DFT results

Li2Si3B2O10 (Fdd2, orthorhombic) by HSE => theoretical E_gap 7.98 eV
LiMoO3 (R3c), wavelength: 633, thickness: 10 by PBEsol, from the optical spectrum => plasma frequency ωp of the free electrons 4.67 eV
tetragonal PbTiO3 (P4mm, tetragonal) by r2SCAN, static, by perturbation theory => static Kurtz–Perry effective NLO coefficient dKP 19.97 pm/V, maximum co-polarised NLO coefficient d in the static limit 23.53 pm/V
PdAs (Fm-3m, cubic) by GGA-PBEsol => magnetization M 0.00 μ_B/atom
B2TeO6 (P-1, triclinic) by r2SCAN+rVV10 => volume 10.6 Å3/atom
LaAlGe (I41md) by GGA-PBE => volume 23.7 Å3/atom; vs expt.: volume 23.23 Å³/atom (diffraction)
MgTiRh2 (Fm-3m, cubic) by r²SCAN => α²F-weighted log-average phonon energy from r2SCAN 19.0 meV, electron–phonon coupling constant times mean square phonon energy 34 meV²
YP12I3 (P-1, triclinic) by r2SCAN+rVV10 => volume 26.7 Å3/atom
LaGaGe7 (Amm2, orthorhombic) by r²SCAN => theoretical E_gap 0.00 eV
Li2AlTeI3 (Cm, monoclinic) by r2SCAN+rVV10 => volume 33.9 Å3/atom
LuFe4P12 (Im-3, cubic) by r²SCAN => volume 13.6 Å3/atom
Pd3Tl2S2 (R-3m) by r²SCAN => ρ(300 K) 69.2 uOhm cm
Cs7CdBC57 (Pm, monoclinic) by r²SCAN => volume 14.3 Å3/atom
petedunnite (CaZnSi2O6) (C2/c) by DD-r2SCANH with spin-orbit coupling => theoretical E_gap 8.10 eV
Si(CN2)2 (P-4, tetragonal) by r2SCAN, of the electrons alone => double refraction 0.319, index of refraction 1.609
anti-Ruddlesden–Popper Ca4As2O (I4/mmm) by r2SCAN, of the electrons alone, at long wavelengths => index of refraction 2.632, double refraction 0.093
RbBF4 (P213, cubic), spin-restricted by r²SCAN => volume 16.9 Å3/atom; vs expt.: RbBF4 (Pnma): volume 15.61 Å³/atom (diffraction)
PbTaF7 (P21/m, monoclinic) by HSE => theoretical E_gap 7.01 eV
BaCu2S2 (I4/mmm, tetragonal) by r²SCAN => heat of formation -1.11 eV per atom
Hf3Ni3Ga (Cmcm, orthorhombic) by r2SCAN+rVV10 => largest principal plasma frequency 4.84 eV, anisotropy ratio of the plasma frequency (max/min) 1.93
Cd2SbI (I-42d, tetragonal) by r²SCAN => heat of formation -0.33 eV per atom
ScRhH3 (Pm-3m) by r²SCAN => volume 8.7 Å3/atom
ScCuZnAl (F-43m, cubic) by r²SCAN => heat of formation -0.41 eV per atom
NaLiTe (P4/nmm) by r2SCAN+rVV10 => heat of formation -1.17 eV per atom
GdF3 (P63/mmc, hexagonal) by r²SCAN => heat of formation -4.36 eV per atom; vs expt.: GdF3 (Pnma): formation enthalpy -1691 kJ/mol, or -4.381 eV/atom (298 K)
Ac2RuZn (Amm2, orthorhombic) by GGA-PBEsol => magnetization M 0.00 μ_B/atom
NaPd6TlB2 (P6/mmm, hexagonal) by r²SCAN => heat of formation -0.32 eV per atom
Ge4Si (I41/a, tetragonal) by r2SCAN+rVV10 => average electron effective mass 0.21 mₑ
LiFeS2 (I-42d, tetragonal) by HSE => theoretical direct band gap 2.71 eV
TcSb2 (I4/mcm, tetragonal) by r²SCAN => magnetization M 0.00 μ_B/atom
ZnPd(CN)4 (P42/mcm, tetragonal) by r²SCAN (remark: without LO-TO splitting) => highest phonon wavenumber at q = 0 (without LO–TO splitting) 2287 cm-1
KNa2AlF6 (Fm-3m, cubic) by r2SCAN+rVV10 => frequency of the lowest-lying optic mode at the zone centre -141 cm-1, highest zone-centre vibrational frequency including the LO shift 702 cm-1